ScNbH2 (scandium niobium hydride) (Pmmm, no. 47) was studied in PBEsol, where its volume equals 11.3 Å³/atom.
WC (Fm-3m) was studied in r2SCAN+SOC, where its volume equals 10.4 Å³/atom. Experiment gives WC (P-6m2) a volume of 10.38 Å³/atom (diffraction).
Within PET-OMat-S (machine-learned potential), MnReS4 (manganese rhenium sulfide) (P2/m, no. 10) is found to have a volume of 15.2 Å³/atom.
Within PBEsol, In3GaAl4O12 (R3) (at 5 GPa) is found to have a volume of 9.7 Å³/atom.
Within PBE+D3(BJ), Mo2ReS6 (P3m1) (-1.5% biaxial strain in the (0001) plane) is found to have a volume of 16.9 Å³/atom.
Cd2SeS (P-4m2, no. 115) (under biaxial strain of +0.75% in the (001) plane) was studied in PBE, where its volume equals 27.8 Å³/atom.
Within r²SCAN, AgNbO3 (silver niobium oxide) (Pm-3m, no. 221) is found to have a volume of 12.4 Å³/atom. Measurements on AgNbO3 (Pbcm) find a volume of 12.15 Å³/atom (292 K, diffraction).
In5P2As2Sb (R3m, no. 160) was studied in GFN1-xTB (tight binding), where its volume equals 28.5 Å³/atom.
Within PET-OMAD-S (machine-learned potential), 4H-Cu is found to have a volume of 11.3 Å³/atom. In experiments on Cu (Fm-3m), the volume is 11.81 Å³/atom (diffraction).
Within PBEsol, Fe2CoNiB2 (Pma2) (+0.5% biaxial strain in the (001) plane) is found to have a volume of 8.6 Å³/atom.
Pb2SnNbO6 (lead tin niobium oxide) (P4/mmm, no. 123) was studied in AM05, where its volume equals 13.9 Å³/atom.
Ag2Ni5Ge4O14 (P-1, no. 2) was studied in PBE+U, where its volume equals 13.0 Å³/atom.